DFT results

[DFT (PBEsol)] RbKSb2S4 (space group C2): minimum optical phonon frequency ω_min at the Γ point (imaginary modes negative) = 42.27 cm^-1
[PET-MAD-S 1.6 (machine-learned potential)] Al2TeSe4 (space group I4/m), (001) biaxial strain, ε = -1%: mean κ_lat (T = 300 K) = 4.703 W/mK, in-plane (⊥ c) lattice thermal conductivity at 300 K = 4.015 W/mK, phonon thermal conductivity along the c-axis at 300 K = 6.079 W/mK, average lattice thermal conductivity of the isotopically pure crystal at 300 K = 4.837 W/mK
[SevenNet-l3i5 (machine-learned potential)] HfSiO4 (space group I41/amd), -1% biaxial strain in the (110) plane (remark: without LO-TO splitting): top zone-centre optical mode = 980 cm^-1 [measured: unstrained HfSiO4 (I41/amd): highest zone-centre phonon 1022 cm⁻¹ (powder, Raman spectroscopy)]
[PET-MAD-S 1.6 (machine-learned potential)] Cu2GeTe3 (space group Imm2), +2% biaxial strain in the (010) plane: minimum optical phonon frequency ω_min at the Γ point (imaginary modes negative) = 51.08 cm^-1